Simulation summary

* nickel(II) oxide (NiO) (Fm-3m): LAK spin moment of Ni 1.63 μB [measured: ordered moment = 2 μB (for Ni, bulk)]
* Ni2MnGa (Fm-3m): LDA spin moment of Ni 0.35 μB, spin moment of Mn 3.01 μB [measured: ordered moment = 0.24 μB (L2_1, for Ni, extrapolated to 0 K by fit, polarised neutron scattering), ordered moment = 3.86 μB (L2_1, for Mn)]
* Ni3P (I-4): r²SCAN0 spin moment of Ni 0.92 μB
* nickel orthotellurate (Ni3TeO6) (R3): r²SCAN0 spin moment of Ni 1.75 μB [measured: ordered moment = 1.93 μB (for Ni, 1.5 K, neutron powder diffraction)]
* olivine lithium nickel phosphate: rVV10 spin moment of Ni 1.56 μB [measured: ordered moment = 2.2 μB (olivine, for Ni)]
* CdCl2-type NiCl2 (R-3m): HSE06+D3 (remark: D3 may have made this false) spin moment of Ni 1.67 μB [measured: ordered moment = 2.11 μB (for Ni)]
* barium nickel fluoride (BaNiF4) (Cmc21): r²SCAN+D3 spin moment of Ni 1.68 μB [measured: ordered moment = 1.96 μB (for Ni, 4.2 K, powder neutron diffraction)]
* C16 Zr2Ni (I4/mcm): BLYP spin moment of Ni 0.00 μB
* ilmenite NiTiO3 (R-3): MS2 spin moment of Ni 1.61 μB [measured: ordered moment = 2.2 μB (trigonal, for Ni, 4.2 K)]
* Heusler Ni2HfAl (Fm-3m): optB86b-vdW spin moment of Ni 0.00 μB
* rutile nickel(II) fluoride (P42/mnm): RPBE spin moment of Ni 1.64 μB [measured: ordered moment = 2 μB (rutile, for Ni)]
* NiAs-type nickel(II) sulfide: LAK spin moment of Ni 1.41 μB [measured: ordered moment = 1.45 μB (powder, for Ni, 4.2 K, neutron diffraction)]
* nickel phosphorus trisulfide (NiPS3) (C2/m): rVV10 spin moment of Ni 1.18 μB [measured: ordered moment = 1.05 μB (for Ni, by neutron diffraction)]
* wolframite nickel tungstate: BEEF-vdW spin moment of Ni 1.55 μB [measured: ordered moment = 2.25 μB (single crystal, for Ni, single-crystal neutron diffraction)]
* heazlewoodite (trinickel disulfide): GGA-PBE spin moment of Ni 0.00 μB
* Li3NiCoMnO6 (C2): PBE+D3 spin moment of Ni 1.48 μB, spin moment of Mn 2.40 μB